DFT results

| crystal | space group | system | functional | remark | calculated band gap [eV] | experimental value |
|---|---|---|---|---|---|---|
| tetragonal yttrium sesquioxide (Y2O3) | No. 132 | - | PBEsol | - | 0.54 | Y2O3 (cubic, Ia-3): band gap 5.6 eV |
| tetragonal potassium nickel selenide KNi2Se2 | No. 139 | - | AM05 | - | 0.00 | band gap 0 eV (a metal, no gap) |
| Mg3Zn3W2N8 | Pm | - | HSE06@PBE | - | 4.31 | - |
| tetragonal Zr2NS | No. 123 | - | MS2 | - | 0.00 | - |
| hexagonal carborundum (SiC) | No. 187 | - | LAK | - | 0.00 | SiC (hexagonal, c = 1.5117 nm, P63mc): band gap 2.86 eV (300 K) |
| rhombohedral zirconium niobium oxide ZrNbO4 | No. 166 | -0.75% uniaxial strain along [11-20] | PBEsol | - | 0.00 | - |
| monoclinic indium gallium aluminum phosphide In2Ga2AlP5 | No. 8 | +2% biaxial strain in the (010) plane | PBEsol | - | 1.01 | - |
| tetragonal lead aluminum zirconium oxide PbAl2ZrO6 | No. 123 | on the lattice of BaAl2ZrO6 | SCAN | - | 2.19 | - |
| Sn3C3Si2 | P3m1 | - | PBEsol+SOC | - | 0.00 | - |
| orthorhombic GaAlB2As4 | No. 25 | - | HSE06@PBE | - | 1.45 | - |
| monoclinic indium gallium aluminum nitride In2GaAlN4 | No. 8 | - | HSE06@PBE | - | 1.77 | - |
| monoclinic CrHfCN | No. 8 | - | WC | - | 0.00 | - |
| NaGaBr4 | Cmcm | - | PBE+D3(BJ) | - | 3.16 | - |
| Ge3Si5 | P3m1 | - | GW (G₀W₀@PBE) | - | 0.82 | - |
| orthorhombic Fe-Pt-Ni compound Fe2PtNi | No. 47 | +0.8% biaxial strain in the (010) plane | PBEsol | - | 0.00 | - |
| GeSiO4 | Cmmm | +2.4% uniaxial strain along [001], other dimensions held | GW (G₀W₀@PBE) | - | 5.00 | - |
| hexagonal Co-Cu compound Co5Cu3 | No. 187 | - | PBE | - | 0.00 | - |
| orthorhombic yttrium nickelate (YNiO3) | No. 62 | - | r²SCAN | - | 0.00 | - |
| hexagonal cupric selenide | - | started as P63/mmc | PBE+D3 | - | 0.00 | - |
| tetragonal GeZrO4 | No. 115 | - | PBEsol | - | 0.92 | - |
| cubic dimagnesium silicide (Mg2Si) | No. 225 | - | PBEsol | doubtful: the gap is so narrow that the bands may be crossed or inverted | 0.11 | band gap 0.77 eV (extrapolated to 0 K) |
| rhombohedral Li-Pt-Ag-Al compound Li4Pt2AgAl | No. 166 | - | PBE | - | 0.00 | - |
| TiSi2O6 | C222 | at 2 GPa | HSE06 | - | 6.16 | - |
| cubic titanium(IV) oxide (TiO2) | No. 225 | on the lattice of HfO2 | revPBE | - | 0.98 | unstrained TiO2 (phase not stated): band gap 3.2 eV (pure) |